Q: What does PBEsol+DMFT give for the intermetallic Fe$_{2}$PtNi(100) surface (space group I4/mmm) (5.5 Å film)?
A: The largest long-lived d-shell local moment in the paramagnetic state is 2.839 Bohr magnetons and the maximum equal-time d-shell moment is 2.959 Bohr magnetons.

Task: estimate the DFT (PBEsol) result for Y2Pt6Al (space group C2/m).
Answer: lowest q = 0 optical phonon frequency ν$_{opt}$ (minus sign if imaginary) 54.87 cm-1

Q: What does r2SCAN meta-GGA give for the (11-20) surface of CuGePS (space group R3m) (7.5 Å film)?
A: The EA is 4.7 eV.

Q: What does r2SCAN+D3(BJ)-ATM+SOC give for a neutral Se vacancy (site 3 of 3) in HfPt$_{4}$S$_{4}$Se$_{6}$ (space group C2/m) (30-atom cell, from the pure elements) (remark: doubtful: it includes the strain energy of another functional's geometry)?
A: The energy of formation is 2.2 eV.

Task: estimate the HSE06 hybrid DFT result for a Te atom occupying a Se lattice site in Cd$_{3}$S$_{2}$Se (space group Fdd2) (1 in 4).
Answer: calculated largest E$_{g}$ near the Fermi energy 1.718 eV and calculated ε(lowest unoccupied) − ε(highest occupied) 1.718 eV

Task: estimate the PET-OMat-S (machine-learned potential) result for a neutral Y-on-Sc antisite defect (site 1 of 3) in yttrium scandium indium nitride Y$_{2}$Sc$_{3}$InN$_{6}$ (space group C2) (36-atom cell, from the pure elements).
Answer: energy of formation 0.4 eV

In experiments on VMoO5 (P4/n), the optical gap is 0.9 eV (direct allowed extrapolation, lower of two edges, photoacoustic spectroscopy) and the ordered moment is 0.41 μB (for V, 2 K, neutron powder diffraction).
Task: estimate the B1WC result for VMoO5 (space group P4/n).
Answer: calculated largest E$_{g}$ near the Fermi energy 1.877 eV, calculated ε(lowest unoccupied) − ε(highest occupied) 1.877 eV and maximum local spin moment 0.961 Bohr magnetons

Task: estimate the r2SCAN+SOC result for Cu substituting for Ti in Ti2GaC MAX phase (space group P63/mmc) (1 in 16).
Answer: N(E) within ~0.4 eV of E$_{F}$ 0.488 states/eV per atom